Computed values

According to RPBE+D3, the (111) surface of LiAu3 (Pm-3m) (4.6 Å film) (remark: doubtful: it includes the strain energy of another functional's geometry) has a surface energy γ of 1.32 J m-2. At the GGA-PBE level, YNbO4 (Imm2) shows a V/N of 22.2 Å³/atom. Experiment gives YNbO4 (C2/c) a volume of 12.22 Å³/atom (diffraction). According to GGA-PBE, an IrMoO5(010) slab (Amm2) (9.8 Å thick layer) has an E_vac − EF of 5.23 eV. At the GGA-PBEsol level, a MgZnO2(010) slab (Pmmn) (8.5 Å thick layer) shows a computed bandgap of 2.24 eV. Experiment gives Mg0.5Zn0.5O (alloy) a band gap of 4.5 eV (film, metastable solid solution).